C3H5BrN2O (P21/c) by r²SCAN+rVV10 -> G 6.0 GPa, elastic modulus 15.9 GPa, ν 0.33, density ρ 2.09 g cm⁻³, bulk modulus −V(∂P/∂V) 15.0 GPa, universal elastic anisotropy (AU) 2.9
Ca8SnN2 (#71) by r²SCAN+rVV10 -> G 23.9 GPa, elastic modulus 58.1 GPa, ν 0.21, density ρ 2.53 g cm⁻³, bulk modulus −V(∂P/∂V) 32.3 GPa, universal elastic anisotropy (AU) 1.7
Ca3PdZn8 (#166) by r2SCAN meta-GGA -> G 33.5 GPa, elastic modulus 86.5 GPa, ν 0.29, density ρ 5.73 g cm⁻³, bulk modulus −V(∂P/∂V) 68.1 GPa, universal elastic anisotropy (AU) 0.30
NaBa3Y3Si6O20 (#40) by r2SCAN meta-GGA -> G 49.0 GPa, elastic modulus 125 GPa, ν 0.28, density ρ 4.12 g cm⁻³, bulk modulus −V(∂P/∂V) 94.6 GPa, universal elastic anisotropy (AU) 0.12
manganese(II) sulfite (MnSO3) (#14) by r²SCAN+U -> G 20.6 GPa, elastic modulus 52.8 GPa, ν 0.28, density ρ 3.31 g cm⁻³, bulk modulus −V(∂P/∂V) 36.2 GPa, universal elastic anisotropy (AU) 0.51; vs lab value: MnSO3 (phase not stated): density = 4 g/cm³ (298 K)
Na3Ba3BiAs2 (#189) by r²SCAN+rVV10 -> G 22.8 GPa, elastic modulus 55.3 GPa, ν 0.21, density ρ 4.89 g cm⁻³, bulk modulus −V(∂P/∂V) 31.6 GPa, universal elastic anisotropy (AU) 0.13
C2H3CuN4S (P21/c) by r²SCAN+rVV10 -> G 15.1 GPa, elastic modulus 38.5 GPa, ν 0.28, density ρ 2.56 g cm⁻³, bulk modulus −V(∂P/∂V) 24.0 GPa, universal elastic anisotropy (AU) 1.8
anti-ReO3-type trisodium nitride by r²SCAN+rVV10 -> G 12.8 GPa, elastic modulus 32.6 GPa, ν 0.27, density ρ 1.33 g cm⁻³, bulk modulus −V(∂P/∂V) 24.0 GPa, universal elastic anisotropy (AU) 2.7
Ta4MoRh (#123) by r2SCAN meta-GGA -> G 77.9 GPa, elastic modulus 210 GPa, ν 0.35, density ρ 15.2 g cm⁻³, bulk modulus −V(∂P/∂V) 235 GPa, universal elastic anisotropy (AU) 0.15
YFe3Co2 (#191) by r2SCAN meta-GGA -> G 64.3 GPa, elastic modulus 167 GPa, ν 0.30, density ρ 7.14 g cm⁻³, bulk modulus −V(∂P/∂V) 136 GPa, universal elastic anisotropy (AU) 0.20
NiCuZnGa (#216) by r2SCAN meta-GGA -> G 45.1 GPa, elastic modulus 123 GPa, ν 0.37, density ρ 8.76 g cm⁻³, bulk modulus −V(∂P/∂V) 155 GPa, universal elastic anisotropy (AU) 7.8
LaNi3Pd2 (#191) by r2SCAN meta-GGA -> G 52.9 GPa, elastic modulus 141 GPa, ν 0.33, density ρ 9.15 g cm⁻³, bulk modulus −V(∂P/∂V) 137 GPa, universal elastic anisotropy (AU) 0.17
La2InGe2 (#127) by r2SCAN meta-GGA -> G 34.9 GPa, elastic modulus 87.9 GPa, ν 0.26, density ρ 6.73 g cm⁻³, bulk modulus −V(∂P/∂V) 59.6 GPa, universal elastic anisotropy (AU) 0.60
Pt3Au5 (#65) by r2SCAN meta-GGA -> G 29.8 GPa, elastic modulus 84.9 GPa, ν 0.43, density ρ 19.6 g cm⁻³, bulk modulus −V(∂P/∂V) 193 GPa, universal elastic anisotropy (AU) 1.1
SrCoRhAs2 (#119) by r2SCAN meta-GGA -> G 34.6 GPa, elastic modulus 89.7 GPa, ν 0.30, density ρ 6.84 g cm⁻³, bulk modulus −V(∂P/∂V) 71.2 GPa, universal elastic anisotropy (AU) 0.65
Ba3MoO6 (#12) by r2SCAN meta-GGA -> G 22.8 GPa, elastic modulus 63.6 GPa, ν 0.39, density ρ 5.95 g cm⁻³, bulk modulus −V(∂P/∂V) 97.7 GPa, universal elastic anisotropy (AU) 8.6
IrSi3P3 (P1) by r2SCAN meta-GGA -> G 103 GPa, elastic modulus 251 GPa, ν 0.21, density ρ 5.25 g cm⁻³, bulk modulus −V(∂P/∂V) 145 GPa, universal elastic anisotropy (AU) 0.64
CaTi2Rh3 (#123) by r2SCAN meta-GGA -> G 53.0 GPa, elastic modulus 140 GPa, ν 0.32, density ρ 7.43 g cm⁻³, bulk modulus −V(∂P/∂V) 131 GPa, universal elastic anisotropy (AU) 0.28
Na2Zn2O3 (#96) by r2SCAN meta-GGA -> G 32.8 GPa, elastic modulus 87.3 GPa, ν 0.33, density ρ 4.21 g cm⁻³, bulk modulus −V(∂P/∂V) 86.9 GPa, universal elastic anisotropy (AU) 0.11
C26H32F2S2 (#2) by r²SCAN+rVV10 -> G 4.0 GPa, elastic modulus 10.9 GPa, ν 0.34, density ρ 1.37 g cm⁻³, bulk modulus −V(∂P/∂V) 10.8 GPa, universal elastic anisotropy (AU) 2.7
PdPt3Cu2 (#164) by r2SCAN meta-GGA -> G 76.6 GPa, elastic modulus 206 GPa, ν 0.34, density ρ 16 g cm⁻³, bulk modulus −V(∂P/∂V) 220 GPa, universal elastic anisotropy (AU) 0.97
Cr3Nb5Se20 (#6) by r²SCAN+rVV10 -> G 26.3 GPa, elastic modulus 64.8 GPa, ν 0.23, density ρ 5.93 g cm⁻³, bulk modulus −V(∂P/∂V) 36.7 GPa, universal elastic anisotropy (AU) 1.3
MgRh4CuGa2 (#123) by r2SCAN meta-GGA -> G 90.4 GPa, elastic modulus 235 GPa, ν 0.30, density ρ 9.85 g cm⁻³, bulk modulus −V(∂P/∂V) 193 GPa, universal elastic anisotropy (AU) 0.29
EuIrGe3 (#107) by r2SCAN meta-GGA -> G 48.0 GPa, elastic modulus 124 GPa, ν 0.30, density ρ 9.48 g cm⁻³, bulk modulus −V(∂P/∂V) 102 GPa, universal elastic anisotropy (AU) 0.10; vs lab value: bulk modulus = 100 GPa (powder, 295 K, synchrotron XRD to 38 GPa in neon)